Simulation summary

compound & symmetry & system & method & remark & result & experiment \\
\hline
cubic Ag3O4Sb & P-43n, cubic & under uniaxial strain of -2% in the [110] direction & r2SCAN & - & DOS near EF (about ±0.4 eV) 0.379 states/eV per atom; energy relative to the unstrained structure 0.375 meV/atom; σ (uniaxial, tension positive) -0.458 GPa & - \\
orthorhombic Co2Ni2SnY & Cmmm, orthorhombic & - & PET-OMat-S (machine-learned potential) & - & E_form -0.23 eV/atom & - \\
V4Mo3 & R-3m & - & r2SCAN & - & DOS near EF (about ±0.2 eV) 0.867 states/eV per atom & - \\
cubic GeP2 & Pa-3, cubic & at p = 16 GPa & r2SCAN & - & a-axis length 5.705 angstrom; ρ_calc 4.813 g/cm³; mean nearest-neighbour distance 2.197 angstrom; shortest center-to-vertex distance in the Ge coordination polyhedron 2.405 angstrom; longest Ge–X distance (X = first-shell neighbor) 2.405 angstrom; volumetric change -12.61 % & - \\
NaAuF2 & R-3m & - & HSE06 & - & computed Eg 2.74 eV & - \\
tetragonal ScW & P4/nmm, tetragonal & - & r2SCAN & - & computed Eg 0.00 eV & - \\
trigonal CdI6Pb2 & P-31m, trigonal & under biaxial strain of -1.5% in the (0001) plane & LDA & - & wavenumber of the lowest-lying optical phonon at the Brillouin zone centre (negative if imaginary) 22.62 1/cm & - \\
tetragonal AlScZr2 & P4/mmm, tetragonal & - & HSE06 & doubtful: it includes the strain energy of another functional's geometry & E_form -0.23 eV/atom & - \\
hexagonal F5P & P63/mmc, hexagonal & at p = 1 GPa & HSE06+BSE & - & binding energy E_bind of the lowest momentum-direct exciton 3.658 eV; lowest dipole-allowed exciton energy 7.384 eV; 589 nm refractive index with excitonic contributions included 1.405 & - \\
InGaN2 & P-4m2 & - & B3PW91 & - & computed lowest direct bandgap 1.698 eV & In0.5Ga0.5N (alloy, wurtzite, P63mc): band gap = 1.75 eV (film, 295 K, optical absorption) \\
tetragonal AgAlAu2 & P4/mmm, tetragonal & fixed Au2AgZn cell & HSE06 & - & computed Eg 0.00 eV & - \\
monoclinic O3Sb2 & P21/c, monoclinic & under biaxial strain of -3.6% in the (010) plane & r2SCAN+D3(BJ) & doubtful: it relaxed to a cell whose proportions differ from the given one's by over 8% & wavenumber of the lowest-lying optical phonon at the Brillouin zone centre (negative if imaginary) 14.67 1/cm & - \\
orthorhombic Cd4PbS3Se2 & Imm2, orthorhombic & - & r2SCAN & - & wavenumber of the lowest-lying optical phonon at the Brillouin zone centre (negative if imaginary) 23.16 1/cm & - \\
tetragonal AlCuTe2 & P-4m2, tetragonal & - & r2SCAN & - & volume 27.4 Å³/atom & - \\
monoclinic Cu3Ti2 & C2/m, monoclinic & fixed Ti2Pd3 cell & r2SCAN & - & mean nearest-neighbour distance 2.690 angstrom; average Cu-site bond length (12 nearest neighbors) 2.785 angstrom & - \\
orthorhombic Ga2N2V5Zr & Amm2, orthorhombic & - & r2SCAN & - & wavenumber of the lowest-lying optical phonon at the Brillouin zone centre (negative if imaginary) 95.02 1/cm & - \\
tetragonal HfN4TaTi2 & I4/mmm, tetragonal & - & PBEsol & - & ρ_calc 10.41 g/cm³; mean nearest-neighbour distance 2.160 angstrom; a-axis length 4.340 angstrom; c 8.655 angstrom; average Ta-site bond length (6 nearest neighbors) 2.164 angstrom & - \\
tetragonal AgAl3Ru4Ti2 & P4mm, tetragonal & - & PBEsol & - & volume 14.1 Å³/atom & - \\
tetragonal Al4CuInY & P4/mmm, tetragonal & - & PBEsol & - & intrinsic resistivity at 300 K 17.7 uOhm cm & - \\
Hf2Ru3Ni & R-3m & - & PET-OMat-S (machine-learned potential) & - & volume 15.7 Å³/atom & - \\
W2Co & I4/mcm & - & N12 & - & volume 13.9 Å³/atom & - \\
Si4GeC3 & P-43m & - & HSE06 & - & DOS near EF (about ±0.4 eV) 0.098 states/eV per atom; ΔH_mix relative to SiC (F-43m) and SiGe (F-43m) 440.1 meV/atom & - \\
cubic CuIr3Y4 & Im-3m, cubic & - & PBEsol & - & E_form -0.66 eV/atom & - \\
tetragonal As2CaCs2Mg & P-4m2, tetragonal & - & r2SCAN & - & volume 34.0 Å³/atom & - \\
Al2SSe2 & Cc & +1% biaxial strain in the (010) plane & r2SCAN & - & static k value 8.1 & - \\
orthorhombic AlHf2Si2 & Immm, orthorhombic & - & PET-MAD-S 1.6 (machine-learned potential) & - & E_form -0.69 eV/atom & - \\
MgScCu & P-62m & - & optB86b-vdW & - & DOS near EF (about ±0.2 eV) 0.957 states/eV per atom & - \\
orthorhombic BaPb3Te4 & Cmmm, orthorhombic & - & PBEsol & - & E_form -0.70 eV/atom & - \\
tetragonal TeZr & I41md, tetragonal & - & r2SCAN+SOC & - & volume 24.3 Å³/atom & TeZr (P-6m2): volume = 23.68 Å³/atom (diffraction) \\
Be4SeTe3 & P-4m2 & - & GFN1-xTB (tight binding) & - & elastic constant C44 75.53 GPa; Poisson's ratio (Voigt–Reuss–Hill average) 0.219; longitudinal wave speed cL in a polycrystal 5.720 km/s; transverse elastic wave velocity in the polycrystal 3.430 km/s; ΘD (elastic) 413.6 K & - \\
Cd3ZnSe4 & P3m1 & on the lattice of Cd3ZnS4 & LDA & - & computed lowest direct bandgap 0.760 eV & - \\
fluorite-type Cl2Sr & Fm-3m, cubic & under biaxial strain of -4.5% in the (001) plane & PBEsol & - & wavenumber of the lowest-lying optical phonon at the Brillouin zone centre (negative if imaginary) 161.5 1/cm; directionally averaged lattice thermal conductivity κL at 300 K 4.301 W m-1 K-1; basal-plane (⊥ c) lattice thermal conductivity at T = 300 K 4.474 W m-1 K-1; c-axis phonon thermal conductivity κph at T = 300 K 3.957 W m-1 K-1; average κL at 300 K (isotopically pure) 4.344 W m-1 K-1 & unstrained Cl2Sr (Fm-3m): thermal conductivity = 2.2074 W/(m K) (ceramic, 299.01 K, 99% dense, hot pressed with 3 vol% TiO2, corrected for radiation and TiO2, radial heat flow), thermal conductivity = 2.3 W/(m K) (300 K) \\